At the DFT-PBEsol level, ordered Mg0.75Hg0.25Se [Pmm2] (remark: doubtful) shows a one-third of the trace of the high-frequency dielectric tensor of 6.025 and an orientationally averaged refractive index in the long-wavelength limit of 2.454.

According to SCAN+rVV10, Al6N2P3As [P3m1] (under biaxial strain of +2% in the (0001) plane) has a ΔE vs. the undeformed cell of 8.739 meV atom⁻¹ and a mean in-plane normal stress in the tension-positive convention of 3.834 GPa.

According to EAM (force field), FePt4Ni4 [I4/mmm] (-1.6% uniaxial deformation along [100]) has a mean atomic volume of 12 Å^3/atom.

According to DFT (r2SCAN), Sr2Ni2GeSi [P4mm] has a calculated VBM–CBM gap of 0.0 eV.

At the DFT-PBEsol level, Sc2InAlN4 [Cm] shows a static k value of 41.

According to DFT (r2SCAN), HfZrPdS6 [P1] (-1% biaxial strain in the (010) plane) has an electron effective mass of 0.67 mₑ.

According to DFT (LDA), FeGa2 [P4/mmm] (remark: not the ground state; doubtful) has a heat of formation of -0.3 eV atom⁻¹.

According to hybrid DFT (HSE06), Sr4ZnCdSn4O2S12 [P-4] (on the lattice of Sr4ZnCdGe4O2S12) has an average nearest-neighbour interatomic distance of 2.316 Å and an average distance from the Sn site to its first coordination shell of 2.014 Å.

According to DFT (r2SCAN), Cd2Hg2SeTe3 [P3m1] has a heat of formation of -0.4 eV atom⁻¹.

At the hybrid DFT (HSE06) level, CaIrGaSn [Cmc21] shows a heat of formation of -0.7 eV atom⁻¹.

At the hybrid DFT (HSE06) level, hcp indium shows a near-Fermi-level density of states (DOS, window half-width ≈ 0.2 eV) of 0.383 states/eV per atom and an average Fermi velocity of 15.83 10⁵ m/s.

At the rVV10 level, C8H22N2O20 [P-1] (at 3 GPa) (remark: doubtful) shows a reciprocal of the direction-averaged inverse hole effective mass of 2.654 mₑ.

At the AM05 level, Nb2As2P [Cm] shows a near-Fermi-level density of states (DOS, window half-width ≈ 0.2 eV) of 0.651 states/eV per atom.

At the SevenNet-0 (machine-learned potential) level, GdY3Al4O12 [Pm] shows a softest optical mode frequency at q = 0 (negative if unstable) of 103.7 1/cm.

According to SCAN, HSbTe2 [C2/m] has a median optical excitation energy of 2.687 eV.

According to vdW-DF-cx, HfNbS3Te [P3m1] (+1.5% uniaxial deformation along [1-100]) has a near-Fermi-level density of states (DOS, window half-width ≈ 0.2 eV) of 0.550 states/eV per atom.

According to DFT (r2SCAN), Rb2LiNF6 [Fm-3m] (remark: doubtful) has a reciprocal of the direction-averaged inverse hole effective mass of 3.670 mₑ.

According to DFT (r2SCAN), TaTiNb5Pd [Immm] (+2.4% uniaxial strain along [100]) has a calculated VBM–CBM gap of 0.0 eV.

According to PET-OMat-S (machine-learned potential), ordered MnSi0.5Ge0.5 [P21] (under biaxial strain of +1.6% in the (001) plane) has a ΔE vs. the undeformed cell of 4.907 meV atom⁻¹ and a mean in-plane normal stress in the tension-positive convention of 3.731 GPa.

At the PET-OMAD-S (machine-learned potential) level, Zr3GeN [Cmcm] shows a Hill shear modulus of 88.45 GPa, an aggregate Young's modulus Y (VRH) of 220.6 GPa, a ν (Hill average) of 0.247, a polycrystalline longitudinal elastic wave velocity vl of 6.009 km/s, a S-wave velocity of the polycrystalline material of 3.484 km/s and a θD from elastic constants of 452.9 K.

According to hybrid DFT (HSE06), ordered MoS0.5Se1.5 [P1] has a calculated VBM–CBM gap of 0.0 eV.

According to DFT (r2SCAN), Cr3Zn [Cmmm] has a density of 7.763 g/cm³, an average nearest-neighbour interatomic distance of 2.444 Å, a cell length a of 2.895 Å, a lattice constant b of 3.973 Å, a unit cell dimension c of 8.232 Å and an avg. NN distance at the Zn site (14 neighbors) of 2.694 Å.

At the r2SCAN+D3(BJ) level, C4H7I2NS2 [Cc] (2.5 GPa) shows a cell length a of 15.37 Å, a lattice constant b of 5.713 Å, a unit cell dimension c of 11.86 Å, a density of 3.102 g/cm³, an average nearest-neighbour interatomic distance of 1.395 Å and a shortest I–neighbor distance in the first coordination shell of 2.616 Å. Experiment gives C4H7I2NS2 (Cc) a = 16.121, b = 5.95, c = 13.105 Å (293 K, X-ray diffraction, on the paper's own axes).

At the DFT (r2SCAN) level, ordered Mg0.5Cd0.5S [P3m1] shows a reciprocal of the direction-averaged inverse hole effective mass of 0.583 mₑ.